1. Cu2Sb-type MnAlGe (space group P4/nmm), -1% biaxial strain in the (110) plane: PBEsol N(E) within ~0.2 eV of EF 0.570 states/eV per atom, near-EF spin polarization -53.74 %, maximum local spin moment 1.756 μ_B, strain energy per atom 2.880 meV atom⁻¹, average of the two in-plane principal stresses (tension taken as positive) -3.118 GPa; vs experiment: unstrained MnAlGe (P4/nmm): ordered moment 1.4 μB (powder, for Mn, neutron diffraction)
2. Ba-Y-Pd-Ga compound BaYPd2Ga2 (space group P-3m1): r2SCAN+SOC N(E) within ~0.2 eV of EF 0.708 states/eV per atom
3. CdSiN2 (space group R-3m), fixed CdCN2 cell: LDA N(E) within ~0.2 eV of EF 0.178 states/eV per atom, mean carrier speed at the Fermi energy 3.079 10⁵ m/s
4. magnesium nickel silicide (MgNi2Si2) (space group I4/mmm): r2SCAN N(E) within ~0.2 eV of EF 0.477 states/eV per atom, polarization-averaged intraband plasma energy 5.388 eV, bare in-plane plasma frequency ωp,ab 5.331 eV, Drude ħω_p (c-axis component) 5.501 eV, direction-averaged resistivity scaling figure of merit (ρ0λ) 10.12 10⁻¹⁶ Ω m², product of resistivity and electron mean free path in the ab plane 9.802 10⁻¹⁶ Ω m²
5. Fe-Pt-Ni compound FePt2Ni (space group P4/mmm): WC N(E) within ~0.2 eV of EF 0.884 states/eV per atom, mean carrier speed at the Fermi energy 3.119 10⁵ m/s, near-EF spin polarization -56.32 %, maximum local spin moment 3.156 μ_B
6. Mg-Cu-Ga compound Mg4CuGa (space group I422): HSE12 N(E) within ~0.2 eV of EF 0.339 states/eV per atom
7. Y-Mo-Al compound YMo2Al4 (space group I4/mmm): LDA N(E) within ~0.2 eV of EF 0.498 states/eV per atom
8. TiPt2Se6 (space group P-3m1): GFN1-xTB (tight binding) (remark: doubtful: it relaxed to a cell whose proportions differ from the given one's by over 8%) N(E) within ~0.2 eV of EF 1.228 states/eV per atom